Calculated properties

compound; symmetry; case; functional; remark; result; measured
PdNi7Ge4Si4; Pm, No. 6; +2.25% biaxial strain in the (001) plane; DFT (r2SCAN); -; "average DOS within approximately ±0.4 eV of the Fermi level 0.323 states/eV per atom; average in-plane normal stress (+ tensile, − compressive) 3.671 GPa"; -
BaVP2O8; C2/c; -; PBE+U; -; formation energy -2.95 eV/atom; -
MoReS2Te2; -; 2D form, -2.4% uniaxial strain along a shortest lattice vector; PET-OMAD-S (machine-learned potential); -; "elastic strain energy 1.729 meV/atom; uniaxial membrane stress (negative in compression) 0.076 N/m"; -
Sc3Mn2Cu4Si6; Immm, No. 71; -; DFT (PBE); -; formation energy -0.41 eV/atom; -
ordered In0.5Al1.5O3; R3, No. 146; -; DFT (PBE); -; formation energy -2.56 eV/atom; -
InBN2; P-6m2; -; DFT (LDA); -; formation energy 0.99 eV/atom; -
nickel monosulfide; Fm-3m, No. 225; +3% uniaxial strain along [111]; DFT (PBE); -; V/N 13.4 Å³/atom; unstrained NiS (R3m): volume = 14.02 Å³/atom (diffraction)
TiTaN2; P-6m2; at 2 GPa; DFT (LDA); -; "unit-cell parameter a 2.914 Å; c-axis length 5.268 Å; mass density 11.01 g/cc; average distance from each atom to its closest neighbor 2.130 Å; shortest Ta nearest-neighbour distance 2.151 Å; maximum first-shell bond length around tantalum 2.151 Å"; -
Ag2InGaSe4; I-4, No. 82; -; DFT (PBEsol); -; "mass density 5.771 g/cc; average distance from each atom to its closest neighbor 2.494 Å; unit-cell parameter a 5.984 Å; c-axis length 11.51 Å; average Se-site bond length (4 nearest neighbors) 2.561 Å"; -
CoPt2Ni; Pmm2; -; DFT (PBE); -; formation energy -0.06 eV/atom; -
NaBiS2; I41/amd; -; DFT (PBEsol); -; "unit-cell parameter a 5.622 Å; c-axis length 11.61 Å; mass density 5.360 g/cc; average distance from each atom to its closest neighbor 2.799 Å"; -
Fe2Co3Ni; P3m1, No. 156; -; DFT (PBE); -; "average DOS within approximately ±0.2 eV of the Fermi level 1.127 states/eV per atom; degree of spin polarisation around E_F -66.57 %; maximum spin magnetic moment on a single atom 2.535 μB"; -
MgZn2O3; R3; -; DFT (PBEsol); without LO-TO splitting; ω_max(Γ) 553 cm⁻¹; -
SiGe3; P3m1; +0.75% biaxial strain in the (0001) plane; GFN1-xTB (tight binding); -; "elastic strain energy 1.243 meV/atom; average in-plane normal stress (+ tensile, − compressive) 1.114 GPa"; -
zirconium silicon telluride; P4/nmm, No. 129; -; PW91; doubtful; average DOS within approximately ±0.2 eV of the Fermi level 0.119 states/eV per atom; -
KOsCa2O6; Fm-3m, No. 225; -; DFT (PBE); -; "average DOS within approximately ±0.2 eV of the Fermi level 0.468 states/eV per atom; degree of spin polarisation around E_F 32.86 %; maximum spin magnetic moment on a single atom 0.362 μB"; -